Calculations on CsLu7Se11 (Cmce) with LAK yield a volume of 29.4 Å³ per atom. As measured, it has a volume of 28.19 Å³/atom (293 K, diffraction). Calculations on W10O29 (P2/m) with HSEsol yield a volume of 13.5 Å³ per atom. Measurements on it find a volume of 13.67 Å³/atom (diffraction). With PET-OMat (a learned potential that was trained on PBE), at its own relaxed structure and not DFT's, we obtain for L12 Pt3Fe a volume of 14.9 Å³ per atom. In the lab, it shows a volume of 14.42 Å³/atom (diffraction). With r2SCAN+D4, we obtain for tetragonal LuLiF4 a volume of 11.4 Å³ per atom. With PBE, we obtain for Mo3Ni2O8 (P63mc) a volume of 11.1 Å³ per atom. Calculations on chalcopyrite CuGaS2 (I-42d) with optB88-vdW yield a volume of 19.2 Å³ per atom. Measurements on CuGaS2 (I-42d) find a volume of 18.72 Å³/atom (diffraction). With r2SCAN-L, we obtain for kesterite-type ZnCu2GeS4 a volume of 18.7 Å³ per atom. Calculations on Cr2O3 (R-3c) with r2SCANh yield a volume of 9.6 Å³ per atom. Measurements on it find a volume of 9.62 Å³/atom (diffraction).